When Mn4Ni15Zr [No. 123] is calculated with r2SCAN, the shear modulus μ is 95 GPa and the modulus of elasticity is 244 GPa.

We ran r2SCAN on a Cu2Y3(101) slab [No. 127] and found that its surface energy σ is 1.14 J/m².

When a GeHgLi2Se4(101) slab [No. 121] is calculated with r2SCAN, the surface energy σ is 0.34 J/m².

When a CrO6PtSb(210) slab [No. 102] is calculated with r²SCAN+U (remark: may be polar), the surface energy σ is 1.64 J/m².

When TbPtCdIn4 [P4/mmm] is calculated with r2SCAN, the mean atomic volume is 22.9 Å³/atom.

When SbSiTe3 [No. 148] is calculated with r²SCAN+rVV10, the D_calc is 5.43 g/cm3, the energy relative to the most stable decomposition products is -24 meV per atom and the E_coh is 3.14 eV per atom.

We ran r²SCAN+rVV10 on BiPbPd2 [No. 8] and found that its net magnetization is 0.00 μB/atom.

We ran HSE06 on wolframite-type nickel molybdate and found that its calculated energy gap is 3.46 eV. In experiments on it, the band gap is 1.7 eV (polycrystal, 295 K, optical reflectance edge).

We ran PBEsol on GeSiTi [No. 43] and found that its E_f is -0.57 eV per atom.

We ran r2SCAN on weberite calcium pyroantimonate and found that its bulk elastic modulus is 156 GPa. Measurements on Ca2Sb2O7 (Imma) find a bulk modulus of 154.6 GPa (295 K, high-pressure X-ray diffraction to 9.23 GPa).

We ran HSE06, with r²SCAN's spin-orbit correction on Sc2Se2S [C2/m] and found that its calculated absorber band gap in the cell is 1.43 eV.

When an AlCa2O5V(010) slab [No. 46] is calculated with r2SCAN, the surface energy σ is 1.51 J/m².

When Ba2NF [R-3m] is calculated with AFQMC on cohesion (with the RPA's size correction), the AFQMC cohesive energy is 4.273 eV per atom and the ratio of the correlation contribution to the total cohesive energy is 45 %.

When a Mg5Rh6Sb(123) slab [No. 71] is calculated with r2SCAN, the surface energy σ is 1.72 J/m².

When NaNbO2 [No. 194] is calculated with r2SCAN, the shear modulus μ is 112 GPa and the modulus of elasticity is 273 GPa.

When a pyrite-type magnesium ditelluride(100) slab is calculated with r²SCAN+rVV10, the surface energy σ is 0.41 J/m².

When Dy5NPb3 [No. 193] is calculated with r²SCAN+rVV10 (remark: 4f moments left out), the net magnetization is 0.00 μB/atom.

When ITcY [No. 166] is calculated with the RPA on formation and cohesion (on r²SCAN's orbitals), the cohesive energy E_coh from ACFDT-RPA is 4.94 eV per atom and the ΔEf^RPA is -0.81 eV per atom.

We ran HSE06 on cubic zirconium vanadate [No. 205] and found that its calculated direct gap Eg^dir is 4.18 eV, its D_calc is 2.88 g/cm3 and its energy relative to the most stable decomposition products is -75 meV per atom. When ZrV2O7 (Pa-3) is measured, the optical gap is 2.05 eV (ceramic, 298 K, UV-vis absorption) and the density is 3.0223 g/cm³ (cubic, ceramic, 300 K, XRD Rietveld refinement).

When the (10-1) surface of Ag2MgGeO4 [Pc] is calculated with r2SCAN (remark: may be polar), the surface energy σ is 0.91 J/m².

We ran r²SCAN+DMFT at 600 K with a fixed double counting on AlCo3Fe2 [No. 65] (double counting: fixed, bands: r2scan, kelvin: 600) and found that its proportion of states on the magnetic ions at the poorer edge of the DMFT band gap, defined as 0 if the gap is absent or set by a broad band is 0.00 %.

When a GeHgNa2Se4(100) slab [No. 82] is calculated with r2SCAN, the ionization energy is 5.73 eV.

We ran HSE06 on O12Pr5Ru2 [No. 12] (remark: 4f levels left out) and found that its calculated direct gap Eg^dir is 1.99 eV and its calculated band gap with SOC is 1.97 eV.

We ran HSE06 on Li3AlH6 [R-3] and found that its calculated direct gap Eg^dir is 4.91 eV.